Calculated properties

compound	space group	experimental value	functional	remark	bulk modulus B_0 [GPa]
infinite-layer SrCuO2	-	-	r2SCAN	-	124
Pd3AuP8	R-3, #148	-	PBEsol	-	152
Ti4C3S	P6_3/mmc, #194	-	HSE06	-	230
Ba6Se4S	C2/m, #12	-	PET-OMAD-S (machine-learned potential)	-	34
Nb6Mo5Al	Immm	-	PBEsol	-	216
Zr4Nb4Ni	I4/mmm, #139	-	PET-OMat-S (machine-learned potential)	-	117
Ba2AuO2I	R-3m, #166	-	PBEsol	-	43
Hg4Po3Te	Pm-3m, #221	-	PET-MAD-S 1.6 (machine-learned potential)	-	47
CuAgAl2Te4	I-4, #82	-	PET-OMat-S (machine-learned potential)	-	46
MgLa2P2	P4/mbm, #127	-	SevenNet-l3i5 (machine-learned potential)	-	66
strontium orthostannate (Sr2SnO4)	Fddd, #70	Sr2SnO4 (I4/mmm): bulk modulus = 122 GPa (powder, synchrotron XRD in a diamond anvil cell)	rigid-ion Morse (force field)	-	56
Ti3SiC	Pnma, #62	-	PET-OMAD-S (machine-learned potential)	-	149
MgLu2Ni9	R3m	-	r2SCAN	-	155
MnRh3Pt	P2_1/m, #11	-	PET-OMat-S (machine-learned potential)	not the ground state	176
Ta2InSe2S2	Imm2, #44	-	PET-OMAD-S (machine-learned potential)	-	46
Sr2PdAuIn4	Amm2	-	MACE-MPA-0 (machine-learned potential)	-	43
Zn2Sn2BiAsSb2	P1, #1	-	PET-OMAD-S (machine-learned potential)	-	46
Sr2GaSiN	P2_1/m, #11	-	PET-OMat-S (machine-learned potential)	-	50
Na3LiN12	C2/m	-	PET-MAD-S 1.6 (machine-learned potential)	-	27
Zr3In2Ga	P4/mmm	-	PBEsol	-	108
Nb2MoSiGe	Pmc2_1, #26	-	r2SCAN	-	206
La3PdPtGe2	C2/c	-	PET-MAD-S 1.6 (machine-learned potential)	-	59
Co2NiAl3	P3m1, #156	-	PBEsol	-	146
Fe6Co5Ni	P-3m1, #164	-	r2SCAN	-	193